Calculated properties

| Crystal | Symmetry | lab value | Method | Result |
|---|---|---|---|---|
| K2Cu2MnCl6 | C2/m, monoclinic | - | r2SCAN+U+rVV10 | theoretical least direct gap 2.29 eV |
| RaLaZnRuO6 | Cm, monoclinic | - | r2SCAN | theoretical least direct gap 1.37 eV; theoretical band gap with spin-orbit coupling 1.25 eV |
| RbCuMgSe2 | Cmme, orthorhombic | - | HSE06 | theoretical least direct gap 3.33 eV; theoretical band gap with spin-orbit coupling 3.29 eV |
| WMo2S6 | P-6m2, hexagonal | - | HSE06 | theoretical least direct gap 1.92 eV; theoretical band gap with spin-orbit coupling 1.40 eV; theoretical least direct gap with spin-orbit coupling 1.66 eV |
| ScNbO4 | I41/a | ScNbO4 (P2/c): optical gap = 4.8 eV (from a fit with excitons, not a Tauc plot, at room temperature, by diffuse reflectance, on a powder); ScNbO4 (monoclinic wolframite-type, P2/c): band gap = 4.8 eV (powder, UV-vis diffuse reflectance) | GW (G0W0 from r2SCAN) | theoretical least direct gap 5.54 eV; quasiparticle weight at valence top 0.76; quasiparticle weight at conduction bottom 0.79; theoretical band gap with spin-orbit coupling 5.32 eV; theoretical least direct gap with spin-orbit coupling 5.54 eV |
| Rb2SrI3Br | Immm | - | HSE06 | theoretical least direct gap 4.65 eV; theoretical band gap with spin-orbit coupling 4.35 eV; theoretical least direct gap with spin-orbit coupling 4.35 eV |
| disilver sulfide | P4/nmm, tetragonal | Ag2S (P21/c): band gap = 1.1 eV, band gap = 1.1 eV (approximate value) | HSE06 | theoretical least direct gap 2.33 eV; theoretical band gap with spin-orbit coupling 1.10 eV |
| RbZnCl3 | Cmc21 | - | HSE06 | theoretical least direct gap 5.85 eV; theoretical band gap with spin-orbit coupling 5.84 eV |
| C17H17FO2 | P-1 | - | HSE06 | theoretical least direct gap 3.64 eV; theoretical band gap with spin-orbit coupling 3.62 eV |
| SrMnF4 | I4/mcm | - | HSE06 | theoretical least direct gap 5.18 eV |
| C12H9Cl2CuN3S | Cc, monoclinic | - | HSE06 | theoretical least direct gap 1.95 eV |
| Tl2Cu(SeO3)2 | C2/m, monoclinic | - | HSE06 | theoretical least direct gap 2.87 eV; theoretical band gap with spin-orbit coupling 2.82 eV |
| Li2CaPuS4 | I-4m2, tetragonal | - | HSE06 | theoretical least direct gap 1.69 eV |
| ordered BaCd0.5Zn0.5SbF | P-4m2, tetragonal | - | HSE06 | theoretical least direct gap 0.48 eV; theoretical band gap with spin-orbit coupling 0.24 eV; theoretical least direct gap with spin-orbit coupling 0.24 eV |
| Na2MgSn2S6 | C2/m | - | HSE06 | theoretical least direct gap 2.85 eV; theoretical band gap with spin-orbit coupling 2.58 eV; theoretical least direct gap with spin-orbit coupling 2.85 eV |
| TlCuHg2F8 | P-1, triclinic | - | HSE06 | theoretical least direct gap 0.90 eV |